First-principles data

In experiments on LiLa2NbO6 (P21/c), a = 5.616, b = 5.767 Å (293 K, neutron powder diffraction, on the paper's own axes). monoclinic LiLa2NbO6 (space group No. 14) was studied in HSE, where its unit cell dimension a equals 5.602 angstrom, its unit cell dimension b equals 5.797 angstrom, its unit-cell parameter c equals 9.682 angstrom, its calculated density equals 6.106 g/cm^3, its average nearest-neighbor distance ⟨d_NN⟩ equals 2.076 angstrom and its lattice angle β of the conventional cell equals 125.0 degrees. When C7H4BrNO (P21) is measured, a = 3.826, b = 9.615, c = 8.996 Å (single crystal, 100 K, single-crystal diffraction, on the paper's own axes). Within HSE06+D3, monoclinic C7H4BrNO (space group No. 4) (P = 1 GPa) is found to have a unit cell dimension a of 3.747 angstrom, a unit cell dimension b of 9.396 angstrom, a unit-cell parameter c of 8.891 angstrom, a calculated density of 2.122 g/cm^3, an average nearest-neighbor distance ⟨d_NN⟩ of 1.230 angstrom and a shortest center-to-vertex distance in the C coordination polyhedron of 1.078 angstrom.